Simulation summary

Within LDA, tetragonal GaP (gallium phosphide) in I-4m2 (remark: doubtful: it includes the strain energy of another functional's geometry) is found to have a relative energy vs. the sphalerite-type polymorph of 409.4 meV per atom. YGa2AlN4 in Pm was studied in PET-OMat-S (machine-learned potential), where its formation energy equals -0.9 eV/atom. cubic PtIn6Ge2O9 in Fm-3m (under biaxial strain of +1% in the (001) plane) was studied in GGA-PBE, where its D_calc equals 7.228 g/cm3, its average nearest-neighbour interatomic distance equals 2.056 angstrom, its shortest O nearest-neighbour distance equals 1.783 angstrom, its longest O bond length in the first coordination shell equals 2.657 angstrom and its lattice strain Δd/d_0 of the (001) planes equals -1.132 %. monoclinic PdPtSe2S2 in P21/c (under biaxial strain of -0.8% in the (001) plane) was studied in GGA-PBEsol, where its longest Pd bond length in the first coordination shell equals 2.428 angstrom and its lattice strain Δd/d_0 of the (001) planes equals 0.228 %. AlB2-type niobium diboride (uniaxial [0001] strain of +2%, laterally clamped) was studied in SevenNet-l3i5 (machine-learned potential) (remark: without LO-TO splitting), where its highest phonon wavenumber at q = 0 (without LO–TO splitting) equals 790 cm-1. CoPt2Cu2 in R3m (+3% uniaxial strain along [11-20], other dimensions held) was studied in GGA-PBEsol, where its average nearest-neighbour interatomic distance equals 2.575 angstrom, its shortest Pt nearest-neighbour distance equals 2.595 angstrom and its longest Pt bond length in the first coordination shell equals 2.745 angstrom. Within r²SCAN, monoclinic ThCN in C2/m is found to have an average volume per atom of 17 Å3/atom. orthorhombic MoW2N3 in Amm2 (+3% equibiaxial strain in (010), other strain components zero) was studied in GGA-PBE, where its DOS near E_F (about ±0.2 eV) equals 0.602 states/eV per atom and its direction-averaged in-plane stress σ_ip (positive for tension) equals 22.84 GPa. Within LDA, Mg2InN in Cmcm is found to have an average volume per atom of 16 Å3/atom. monoclinic ordered In0.5Ga0.5AlSe3 in Pm was studied in GLLB-SC, where its CBM effective mass equals 0.31 m₀. Within revTPSS, monoclinic Mo2WNb in P2/m (under biaxial strain of -2% in the (001) plane) is found to have an average volume per atom of 16 Å3/atom. Within GGA-PBEsol, wurtzite silicon carbide (+2.4% equibiaxial strain in (10-10), other strain components zero) is found to have an average nearest-neighbour interatomic distance of 1.901 angstrom, a shortest C nearest-neighbour distance of 1.901 angstrom and a longest C bond length in the first coordination shell of 1.939 angstrom. FeNi5 in P-3m1 (+1.2% uniaxial strain along [0001]) was studied in GGA-PBE, where its average volume per atom equals 11 Å3/atom. InAlO3 in R-3 was studied in GGA-PBEsol (remark: without LO-TO splitting), where its highest phonon wavenumber at q = 0 (without LO–TO splitting) equals 667 cm-1. rocksalt hafnium nitride was studied in GGA-PBEsol, where its average volume per atom equals 11 Å3/atom. In the lab, it shows a volume of 11.53 Å³/atom (diffraction). LaAlP2 in P3m1 was studied in PET-OMAD-S (machine-learned potential) (remark: without LO-TO splitting), where its highest phonon wavenumber at q = 0 (without LO–TO splitting) equals 402 cm-1.